DFT results

compound & space group & system & method & remark & V/N [Å³/atom] & observed \\
\hline
Ga2SeS & P1 & - & r2SCAN+D3(BJ) & - & 23.1 & - \\
As3 N1 Sc4 & Pm-3m & - & PBEsol & - & 17.9 & - \\
Cd2 Hg3 Mg1 Te6 & P3m1 & - & r2SCAN & - & 35.1 & - \\
Ir1 O5 W1 & I4mm & - & LDA & doubtful & 16.5 & - \\
Pb1 Se2 & Fd-3m & - & r2SCAN & - & 29.7 & - \\
Ag1 B2 Cu1 S4 & I-4 & -1.2% biaxial strain in the (100) plane & r2SCAN & - & 15.0 & - \\
B7NAs6 & I-4m2 & - & HSE06 & - & 12.4 & - \\
ordered Mg0.4Cd0.6Te & I-4m2 & +2.4% uniaxial strain along [100] & PBEsol & - & 34.1 & - \\
Cr1 La2 Mo1 O8 & C2 & - & HSE06 & doubtful & 13.6 & - \\
Cu1 F2 & Cmce & - & r2SCAN+D3(BJ) & - & 11.2 & Cu1 F2 (P21/c): volume = 11.57 Å³/atom (diffraction) \\
Ca3 N3 V1 & Cmcm & - & optB88-vdW & - & 15.9 & volume = 16.04 Å³/atom (diffraction) \\
Au1 In1 Ni1 Pd1 & Pmmm & -2% biaxial strain in the (001) plane & HSE06 & - & 15.3 & - \\
Mg2Rh6C & Fm-3m & - & PBEsol & - & 13.3 & - \\
Nb1 Pt1 S2 Se2 & P-3m1 & - & HSE06+D3(BJ) & - & 19.3 & - \\
ordered In1.5Al0.5Se3 & R3 & -0.75% biaxial strain in the (0001) plane & r2SCAN & - & 24.2 & - \\
In2CuAg & Pm & - & rev-vdW-DF2 & - & 20.1 & - \\